DFT results

Within PBEsol, bcc Ta is found to have a lattice constant a of 3.281 Å, a theoretical density of 17.02 g/cm^3, a nearest-neighbor distance averaged over all atoms of 2.841 Å and a mean bond length at the Ta site for 8-fold coordination of 2.841 Å. When Ta (Im-3m) is measured, a = 3.32 Å (bcc) and the density is 16.6 g/cm³ (bulk).
TaNbCN (space group Pmm2) was studied in r²SCAN, where its lattice constant a equals 2.863 Å, its unit-cell parameter b equals 3.007 Å, its lattice constant c equals 5.177 Å, its theoretical density equals 11.17 g/cm^3 and its nearest-neighbor distance averaged over all atoms equals 2.241 Å.
delta-AuSn (space group P63/mmc) (-0.8% biaxial strain in the (11-20) plane) was studied in PBEsol, where its lattice constant a equals 4.320 Å, its lattice constant c equals 5.490 Å, its theoretical density equals 11.71 g/cm^3, its nearest-neighbor distance averaged over all atoms equals 2.799 Å, its shortest Au–neighbor distance in the first coordination shell equals 2.745 Å and its d_max from Au to its first coordination shell equals 2.859 Å. Experimentally, unstrained AuSn (NiAs (B8) type, P63/mmc) has a = 4.323, c = 5.523 Å (powder, X-ray diffraction). Experimentally, unstrained AuSn (NiAs type, P63/mmc) has a density of 11.6 g/cm³.
w-AlN (at 10 GPa) was studied in PBEsol, where its lattice constant a equals 3.071 Å, its lattice constant c equals 4.897 Å, its theoretical density equals 3.405 g/cm^3, its nearest-neighbor distance averaged over all atoms equals 1.863 Å, its shortest Al–neighbor distance in the first coordination shell equals 1.863 Å and its d_max from Al to its first coordination shell equals 1.876 Å. As measured, AlN (2H, P63mc) at ambient pressure has a density of 3.26 g/cm³. As measured, AlN (P63mc) at ambient pressure has a = 3.112, c = 4.982 Å (300 K).
Within PBEsol, γ-VH2 (space group Fm-3m) is found to have a lattice constant a of 4.164 Å, a theoretical density of 4.872 g/cm^3, a nearest-neighbor distance averaged over all atoms of 1.803 Å, a shortest H–neighbor distance in the first coordination shell of 1.803 Å and a d_max from H to its first coordination shell of 1.803 Å. In experiments on it, a = 4.24 Å (γ, fcc dihydride) and the density is 4.55 g/cm³.
B1 BaS (-1.5% biaxial strain in the (111) plane) was studied in PBEsol, where its lattice constant a equals 6.309 Å, its theoretical density equals 4.484 g/cm^3, its nearest-neighbor distance averaged over all atoms equals 3.154 Å, its shortest Ba–neighbor distance in the first coordination shell equals 3.154 Å, its d_max from Ba to its first coordination shell equals 3.154 Å and its strain perpendicular to the (111) plane equals 1.425 %. In experiments on unstrained BaS (cubic, Fm-3m), the density is 4.3 g/cm³ (293 K). In experiments on unstrained BaS (rock salt, Fm-3m), a = 6.39 Å.
Within PBEsol, B2PSb (space group P-4m2) (at 8 GPa) is found to have a lattice constant a of 3.370 Å, a lattice constant c of 4.834 Å, a theoretical density of 5.275 g/cm^3, a nearest-neighbor distance averaged over all atoms of 2.027 Å, a shortest Sb–neighbor distance in the first coordination shell of 2.182 Å and a d_max from Sb to its first coordination shell of 2.182 Å.
Within r²SCAN, cubic CsCdCl3 (space group Pm-3m) (at 1.5 GPa) is found to have a lattice constant a of 5.194 Å, a theoretical density of 4.168 g/cm^3, a nearest-neighbor distance averaged over all atoms of 2.812 Å, a shortest Cl–neighbor distance in the first coordination shell of 2.597 Å, a d_max from Cl to its first coordination shell of 2.597 Å and a volume strain ε_V of -3.711 %. In experiments on CsCdCl3 (P63/mmc) at ambient pressure, the density is 3.96 g/cm³ (single crystal, measured density). In experiments on CsCdCl3 (Pm-3m) at ambient pressure, a = 5.2 Å (diffraction).
Mg2SiO4 (space group Fd-3m) (at 7.5 GPa) was studied in PBEsol, where its lattice constant a equals 7.977 Å, its theoretical density equals 3.682 g/cm^3, its nearest-neighbor distance averaged over all atoms equals 1.767 Å, its shortest O–neighbor distance in the first coordination shell equals 1.660 Å, its d_max from O to its first coordination shell equals 1.660 Å and its volume strain ε_V equals -3.678 %. As measured, Mg2SiO4 (spinel, Fd-3m) at ambient pressure has a = 8.082 Å and a density of 3.56 g/cm³ (298 K).
B2 ScAg (space group Pm-3m) was studied in PBEsol, where its lattice constant a equals 3.382 Å, its theoretical density equals 6.560 g/cm^3, its nearest-neighbor distance averaged over all atoms equals 2.929 Å, its shortest Ag–neighbor distance in the first coordination shell equals 2.929 Å and its d_max from Ag to its first coordination shell equals 2.929 Å. In experiments on ScAg (Pm-3m), a = 3.412 Å (experimental lattice constant quoted from earlier work).
B2NP (space group Cm) was studied in r2SCAN+D3(BJ), where its lattice constant a equals 5.739 Å, its unit-cell parameter b equals 2.758 Å, its lattice constant c equals 4.951 Å, its theoretical density equals 2.882 g/cm^3, its nearest-neighbor distance averaged over all atoms equals 1.612 Å and its lattice angle β of the conventional cell equals 101.7 deg.
Within PBEsol, MgGeN2 (space group P3m1) is found to have a lattice constant a of 3.209 Å, a lattice constant c of 5.374 Å, a theoretical density of 4.329 g/cm^3, a nearest-neighbor distance averaged over all atoms of 1.876 Å, a shortest Mg–neighbor distance in the first coordination shell of 1.987 Å and a d_max from Mg to its first coordination shell of 2.151 Å. Experiment gives MgGeN2 (Pna21) a density of 4.41 g/cm³ (X-ray density, X-ray powder diffraction).
wurtzite ZnS (space group P63mc) (-0.5% uniaxial strain along [0001]) was studied in PBEsol, where its lattice constant a equals 3.783 Å, its lattice constant c equals 6.171 Å, its theoretical density equals 4.231 g/cm^3, its nearest-neighbor distance averaged over all atoms equals 2.316 Å, its shortest Zn–neighbor distance in the first coordination shell equals 2.316 Å and its d_max from Zn to its first coordination shell equals 2.316 Å. Experiment gives unstrained ZnS (wurtzite 2H, P63mc) a density of 4.09 g/cm³ (X-ray density). Experiment gives unstrained ZnS (wurtzite, P63mc) a = 3.822, c = 6.26 Å (300 K).
full-Heusler TiNi2Sn (at 4 GPa) was studied in PBEsol, where its lattice constant a equals 5.995 Å, its theoretical density equals 8.756 g/cm^3, its nearest-neighbor distance averaged over all atoms equals 2.596 Å, its shortest Sn–neighbor distance in the first coordination shell equals 2.596 Å, its d_max from Sn to its first coordination shell equals 2.596 Å and its volume strain ε_V equals -2.154 %. In experiments on TiNi2Sn (AlCu2Mn type, Fm-3m) at ambient pressure, a = 6.089 Å (powder) and the density is 8.35 g/cm³ (powder, X-ray density).
AlBNP (space group P3m1) was studied in PBEsol, where its lattice constant a equals 3.155 Å, its lattice constant c equals 5.305 Å, its theoretical density equals 3.006 g/cm^3, its nearest-neighbor distance averaged over all atoms equals 1.766 Å, its shortest B–neighbor distance in the first coordination shell equals 1.595 Å and its d_max from B to its first coordination shell equals 1.595 Å.
β-brass (CuZn) (space group Pm-3m) (+1% biaxial strain in the (111) plane) was studied in PBEsol, where its lattice constant a equals 2.922 Å, its theoretical density equals 8.583 g/cm^3, its nearest-neighbor distance averaged over all atoms equals 2.503 Å, its shortest Cu–neighbor distance in the first coordination shell equals 2.503 Å, its d_max from Cu to its first coordination shell equals 2.539 Å and its strain perpendicular to the (111) plane equals -0.613 %. In experiments on unstrained CuZn (zhanghengite, Pm-3m), the density is 8.32 g/cm³ (calculated from X-ray cell). In experiments on unstrained CuZn (β' (β-brass), CsCl type, Pm-3m), a = 2.95 Å (298 K).